First-principles data

1. MgZn2O3 (space group P3m1), +4.5% biaxial strain in the (0001) plane: HSE06 hybrid DFT calculated E_gap 2.80 eV; vs experiment: MgZn2O3 (alloy, P63mc): band gap 3.99 eV (film, optical transmission)
2. ordered ZnSn0.5Ge0.5O3 (space group R3, No. 146): rev-vdW-DF2 calculated E_gap 1.98 eV